Computed values

## Co3Pt2Pd5 (space group P4/mmm)
WC results
magnetization M: 0.79 Bohr magnetons per atom

## RhCo5 (space group P-62m)
r2SCAN results
magnetization M: 1.65 Bohr magnetons per atom

## V2AlB2 (space group Cmmm), on the lattice of Mn2AlB2
v2-sregTM results
magnetization M: 0.15 Bohr magnetons per atom

## Ba2NbMoO6 (space group Fm-3m), at 10 GPa
MS-PBEl results
remark: not the ground state; doubtful: the cell isn't fully relaxed
magnetization M: 0.17 Bohr magnetons per atom

## L12 CrPt3, +3% biaxial strain in the (110) plane
PBEsol results
magnetization M: 0.68 Bohr magnetons per atom
experiment: unstrained Cr0.25Pt0.75 (Pm-3m): saturation moment per atom = 0.63 μB (spontaneous magnetization)

## HfFePd6 (space group P4/mmm)
rMS-RPBEl results
magnetization M: 0.57 Bohr magnetons per atom

## Heusler Co2FeGa
MGGAC results
magnetization M: 1.28 Bohr magnetons per atom
experiment: net moment = 1.26 μB/atom

## ordered CrGaSe0.5S2.5 (space group Cm), spins ferromagnetic
LDA results
magnetization M: 0.60 Bohr magnetons per atom

## Ba2MnB2O6 (space group R-3m)
OFR2 results
remark: not the ground state
magnetization M: 0.45 Bohr magnetons per atom

## Sr2Ag2MnO2Se2 (space group I4/mmm)
SOGGA11 results
magnetization M: 0.51 Bohr magnetons per atom

## PdNi5 (space group P-62m), on the lattice of MnNi5
HLE17 results
magnetization M: 0.55 Bohr magnetons per atom

## L12 PuAl3, +1.5% biaxial strain in the (001) plane
LDA results
magnetization M: 0.00 Bohr magnetons per atom

## MoMnAs (space group P4/nmm), -3% uniaxial strain along [100]
r2SCAN results
magnetization M: 0.00 Bohr magnetons per atom

## V2GeO6 (space group C2/m), spins alternating (010) planes
HSE06 results
magnetization M: 0.00 Bohr magnetons per atom

## K2IrF6 (space group P-3m1)
r2SCAN results
magnetization M: 0.11 Bohr magnetons per atom

## Tl2LiMnH6 (space group P-3m1)
PBEsol+SOC results
magnetization M: 0.20 Bohr magnetons per atom

## ZrMnO4 (space group P21/c), at 3 GPa
AK13 results
magnetization M: 0.00 Bohr magnetons per atom

## MnCo2In (space group Fm-3m)
PBEsol results
magnetization M: 1.07 Bohr magnetons per atom

## MnRu5Co6 (space group Cmmm)
PBEsol results
magnetization M: 0.08 Bohr magnetons per atom

## Hf2TiVO8 (space group Pmm2), at 4.5 GPa
PBEsol results
magnetization M: 0.07 Bohr magnetons per atom

## RbFeO6I (space group P312), at 5 GPa
revPBE0 results
magnetization M: 0.22 Bohr magnetons per atom

## CoCu2Pt2Pd4 (space group Imm2)
mBEEF results
magnetization M: 0.34 Bohr magnetons per atom

## CuCr4AlSe8 (space group F-43m), +2% uniaxial strain along [110]
mBJ results
magnetization M: 0.86 Bohr magnetons per atom

## MgTi4Ag2Zn (space group R-3m)
HSE06 results
magnetization M: 0.51 Bohr magnetons per atom

## VHfPtSe6 (space group P3m1)
r2SCAN+rVV10 results
magnetization M: 0.13 Bohr magnetons per atom

## NaFeHfTe4 (space group Cm)
HISS results
magnetization M: 0.14 Bohr magnetons per atom

## MgPbMn2Te4 (space group R3m)
PBEsol results
remark: not the ground state
magnetization M: 1.24 Bohr magnetons per atom

## Pt3Ir2PdNi6 (space group Pmm2)
GAM results
magnetization M: 0.55 Bohr magnetons per atom

## MgCuZn2O4 (space group I-42m), at 6 GPa
PBEsol results
magnetization M: 0.12 Bohr magnetons per atom

## Co9ZnGa2 (space group P4/mmm), on the lattice of Cu9ZnGa2
LDA (VWN) results
magnetization M: 1.06 Bohr magnetons per atom

## ReAu3Cu (space group C2/c), -1% biaxial strain in the (100) plane
HSE12s results
magnetization M: 0.54 Bohr magnetons per atom

## YZr2Co3 (space group P4/mmm)
LDA results
remark: doubtful
magnetization M: 0.00 Bohr magnetons per atom